Computed values

Formula & Space group & Case & Method & Remark & Result & experiment \\
\hline
Sc$_{3}$CPb & Pm$\bar{3}$m, #221 & - & PET-OMAD-S (machine-learned potential) & - & longitudinal speed of sound in a polycrystal 5.610 km/s; transverse speed of sound in a polycrystal 3.499 km/s; elastic Debye temperature 435.7 K & - \\
Li2ZnGeS4 & I-42m & - & DFT (PBEsol) & - & volume 19.4 Å³/atom & Li2ZnGeS4 (Pc): volume 19.84 Å³/atom (296 K, diffraction) \\
Sr$_{2}$TeBr$_{2}$ & R$\bar{3}$m, #166 & uniaxially strained by +2.25% along [0001] & HSE06+D3 & - & theoretical band gap 3.69 eV & - \\
ZnIrBa$_2$O$_6$ & #225 & -1% biaxial strain in the (001) plane & PET-OMat-S (machine-learned potential) & not the ground state & energy relative to the unstrained cell 1.426 meV/atom; mean in-plane stress, positive in tension -1.682 GPa & - \\
InGaAl2Sb2As2 & Cm & +3.6% uniaxial strain along [010] & DFT (PBEsol) & - & lowest optical phonon at the zone centre (negative if imaginary) 38.36 cm⁻¹ & - \\
GaPbIO$_{6}$ & P312, #149 & -0.5% biaxial strain parallel to (0001) & evGW0@r2SCAN & - & theoretical smallest direct gap 4.787 eV & - \\
Ti$_{2}$PdFeZn$_{2}$In$_{2}$ & P$\bar{4}$m2, #115 & - & PET-OMat-S (machine-learned potential) & - & elastic constant C44 58.87 GPa; Poisson's ratio (Hill average) 0.379; longitudinal speed of sound in a polycrystal 4.401 km/s; transverse speed of sound in a polycrystal 1.945 km/s; elastic Debye temperature 258.7 K & - \\
Ti2PdNi3Al2 & P-4m2 & - & DFT (r2SCAN) & - & formation energy -0.65 eV/atom & - \\
Li$_{2}$CrOBr$_{5}$ & Cm, #8 & - & vdW-DF-cx & - & largest spin moment on one atom 0.992 μB & - \\
NiSi2P3 & Imm2 & +2% uniaxial strain along [100] & MACE-MPA-0 (machine-learned potential) & without LO-TO splitting & highest zone-center phonon 384 cm-1 & - \\
ditantalum silicide (Ta$_{2}$Si) & I4/mcm, #140 & +3% biaxial strain parallel to (001) & PET-OMAD-S (machine-learned potential) & - & energy relative to the unstrained cell 25.67 meV/atom; mean in-plane stress, positive in tension 8.630 GPa & - \\
CsCaP & P4/nmm, #129 & +1% biaxial strain parallel to (001) & DFT (r2SCAN) & - & energy relative to the unstrained cell 0.993 meV/atom; mean in-plane stress, positive in tension 0.452 GPa & - \\
VIrGe & F$\bar{4}$3m, #216 & - & DFT (PBEsol) & - & formation energy -0.45 eV/atom & - \\
Ta$_{2}$V$_{2}$W$_{3}$ & R$\bar{3}$m, #166 & - & r2SCAN+D3(BJ) & - & formation energy -0.05 eV/atom & - \\
PS$_{2}$ & C2, #5 & - & r2SCAN+D3(BJ) & - & volume 23.0 Å³/atom & - \\
TiMo3B4 & Pmm2 & - & GAM & - & volume 9.9 Å³/atom & - \\
α-tungsten hemicarbide & P$\bar{3}$m1, #164 & - & RPA@r2SCAN & - & formation energy 0.02 eV/atom & formation enthalpy -26.4 kJ/mol (298 K) \\
CaCdH$_{2}$O$_{2}$F$_{2}$ & Pm, #6 & - & DFT (PBEsol) & doubtful & hole mass (harmonic mean over directions) 2.305 m_e & - \\
Cu$_{4}$Mg$_{2}$SiGeS$_{8}$ & Pm, #6 & - & DFT (r2SCAN) & without LO-TO splitting & highest zone-center phonon 503 cm-1 & - \\
MnAg$_{2}$AuS$_{4}$ & I$\bar{4}$2m, #121 & -0.5% biaxial strain parallel to (001) & r2SCAN+rVV10 & - & magnetic moment 0.27 μB/atom & - \\
AgCd2InS4 & I-42m & -1.5% biaxial strain in the (001) plane & hybrid DFT (HSE06) & - & theoretical smallest direct gap 1.817 eV; energy relative to the unstrained cell 1.772 meV/atom; mean in-plane stress, positive in tension -0.759 GPa & - \\
In2CdF4 & I4/mmm & - & MS-PBEl & - & theoretical band gap 0.79 eV & - \\
LaRu$_{2}$GeP & I4mm, #107 & +1% biaxial strain parallel to (001) & r2SCAN+D3(BJ)-ATM & - & density of states within about 0.2 eV of the Fermi level 0.405 states/eV per atom; energy relative to the unstrained cell 3.363 meV/atom; mean in-plane stress, positive in tension 3.072 GPa & - \\
Zr$_{2}$MgIn & I4/mmm, #139 & - & DFT (r2SCAN) & - & resistivity from phonons at 300 K (in the basal plane) 26.33 μΩ cm; resistivity from phonons at 300 K (along c) 63.51 μΩ cm; electron-phonon coupling constant λ 0.497; electrons' mean free path at 300 K 4.654 nm & - \\
Sc$_{2}$TeS & R3m, #160 & - & DFT (LDA) & - & mean Fermi velocity 3.036 10⁵ m/s & - \\
SrPbSn$_{2}$O$_{6}$ & Imm2, #44 & - & DFT (PBEsol) & - & static dielectric constant 44.6 & - \\
In4PAs2Sb & P-42m & - & HISS & - & theoretical smallest direct gap 0.555 eV & - \\
Cd2Ge2P3Sb & C2 & - & DFT (LDA) & - & hole mass (harmonic mean over directions) 0.087 m_e & - \\
Cr$_{5}$Al & P4/mmm, #123 & - & hybrid DFT (HSE06) & doubtful & theoretical band gap 0.00 eV & - \\
Al$_{3}$PSb$_{2}$ & I$\bar{4}$m2, #119 & +0.5% biaxial strain parallel to (110) & PET-OMAD-S+D3(BJ) (machine-learned potential) & - & energy relative to the unstrained cell 0.319 meV/atom; mean in-plane stress, positive in tension 0.413 GPa & - \\
Pb3SnS2Te2 & P3m1 & at 6 GPa & r2SCAN+SOC & - & volume 27.1 Å³/atom & - \\
HfTeH2 & R-3m & on the lattice of HfSeH2 & PET-OMAD-S+D3(BJ) (machine-learned potential) & - & lowest optical phonon at the zone centre (negative if imaginary) 60.79 cm⁻¹ & - \\